ScCsSe2 in C2/c, #15 by PBEsol => hole mass (harmonic mean over directions) 1.287 m_e, shear modulus (Hill average) 6.45 GPa, Young's modulus (Hill average) 16.86 GPa, Poisson's ratio (Hill average) 0.307, longitudinal speed of sound in a polycrystal 2.450 km/s
TiZnH6 in Fm-3m, #225 by PBEsol => lowest optical phonon at the zone centre (negative if imaginary) -781.2 cm⁻¹
ordered Nb3Al0.5Ga0.5 in P-4m2, #115 by SevenNet-0 (machine-learned potential) => shear modulus (Hill average) 46.86 GPa, Young's modulus (Hill average) 128.3 GPa, elastic constant C11 240.2 GPa, elastic constant C12 125.4 GPa, elastic constant C13 126.6 GPa, elastic constant C33 238.7 GPa
W2Ru7Co in P3m1, +4.5% shear strain between [1-100] and [0001] by HSE06 => calculated band gap 0.00 eV
orthorhombic barium disilicide, 4 GPa by PET-OMat-S (machine-learned potential) => volume 26.5 Å³/atom; vs experimental value: BaSi2 (Pnma) at ambient pressure: volume = 29.03 Å³/atom (diffraction)
SnNbTi2 in Cmcm, #63 by MACE-MPA-0 (machine-learned potential) (remark: without LO-TO splitting) => top optical phonon 221 cm-1
Rb2Cu2HfTe4 in C2/m by PBEsol => energy of formation -0.69 eV/atom
CaPb2Te3 in Immm by GLLB-SC => mean electron mass 0.19 m_e